tetragonal Ge3MnRh4Y2 (#115) was studied in r2SCAN, where its magnetic moment equals 0.0 μB per atom.

Fe3PtO (Pm-3m) was studied in r2SCAN, where its magnetic moment equals 2.0 μB per atom.

Within r²SCAN+rVV10, Cs2RhBr2F4 (I4/mmm) is found to have a magnetic moment of 0.1 μB per atom.

tetragonal FeSn3Sr (#107) was studied in r2SCAN, where its magnetic moment equals 0.4 μB per atom.

Within r²SCAN+rVV10, cubic AgBr6Cs2Gd (#225) is found to have a magnetic moment of 0.7 μB per atom.

EuBr3·6H2O (P2/c) was studied in r²SCAN+rVV10, where its magnetic moment equals 0.3 μB per atom.

orthorhombic LaY (#59) was studied in r2SCAN, where its magnetic moment equals 0.0 μB per atom.

Within r2SCAN, monoclinic Ba2NpO5 (#15) is found to have a magnetic moment of 0.0 μB per atom.

trigonal FrO6PtTe (#149) was studied in r2SCAN, where its magnetic moment equals 0.1 μB per atom.

Within r2SCAN, Gd2ZnTiO6 (P21/c) is found to have a magnetic moment of 0.0 μB per atom.

As measured, Co12P7Y2 (P-6) has a saturation moment per atom of 0.1762 μB (powder, 1.4 K, pulsed-field magnetisation up to 56 T). hexagonal Co12P7Y2 (#174) was studied in r2SCAN, where its magnetic moment equals 0.4 μB per atom.

Fe4Pd5Ag (P4/mmm) was studied in r2SCAN, where its magnetic moment equals 1.4 μB per atom.

Within r²SCAN+U+rVV10, monoclinic Br4Cl2Rb2W (#12) is found to have a magnetic moment of 0.0 μB per atom.

monoclinic Cu2Pd3Ti4 (#12) was studied in r2SCAN, where its magnetic moment equals 0.0 μB per atom.

Within r²SCAN+U, monoclinic Mn2O6Th (#12) is found to have a magnetic moment of 0.0 μB per atom.

Within r2SCAN, tetragonal AgCoInLa2 (#123) is found to have a magnetic moment of 0.0 μB per atom.

Within r2SCAN, tetragonal Ag3Pd12Pt (#123) is found to have a magnetic moment of 0.2 μB per atom.

orthorhombic TaTi2W (#74) was studied in r2SCAN, where its magnetic moment equals 0.3 μB per atom.

Within r2SCAN, YFe2Al9 (I41/amd) is found to have a magnetic moment of 0.0 μB per atom.

Within r2SCAN, monoclinic Cu5MnPt6 (#10) is found to have a magnetic moment of 0.0 μB per atom.

tetragonal Fe2Zn3 (#139) was studied in r2SCAN, where its magnetic moment equals 1.0 μB per atom.

tetragonal MnNb2Rh9 (#123) was studied in r2SCAN, where its magnetic moment equals 0.3 μB per atom.

Cu3Zn3(AsO4)4 (P21/c) was studied in r2SCAN, where its magnetic moment equals 0.0 μB per atom.

MnNbPdSe4 (Cm) was studied in r2SCAN, where its magnetic moment equals 0.0 μB per atom.

Experiment gives Co2GaTi (L2_1, Fm-3m) a saturation moment per atom of 0.188 μB. Within r2SCAN, tetragonal Co2GaTi (#123) is found to have a magnetic moment of 0.3 μB per atom.

Within r²SCAN+rVV10, Cs2Ce2NpS6 (C2/m) is found to have a magnetic moment of 0.5 μB per atom.

As measured, AlCo2Mn (Fm-3m) has a saturation moment per atom of 1.002 μB (polycrystal, 4.2 K, magnetisation at 70 kOe). tetragonal AlCo2Mn (#123) was studied in r2SCAN, where its magnetic moment equals 1.0 μB per atom.

orthorhombic CoGe2La5 (#62) was studied in r2SCAN, where its magnetic moment equals 0.0 μB per atom.

Within r²SCAN+rVV10, monoclinic C12H8CuN2O4 (#15) is found to have a magnetic moment of 0.0 μB per atom.

BaCeCuSe2S (Cmcm) was studied in r²SCAN+rVV10, where its magnetic moment equals 0.0 μB per atom.

Cs3Pb2US6 (C2/m) was studied in r²SCAN+rVV10, where its magnetic moment equals 0.1 μB per atom.

trigonal Ba3NaO9Tc2 (#164) was studied in r2SCAN, where its magnetic moment equals 0.0 μB per atom.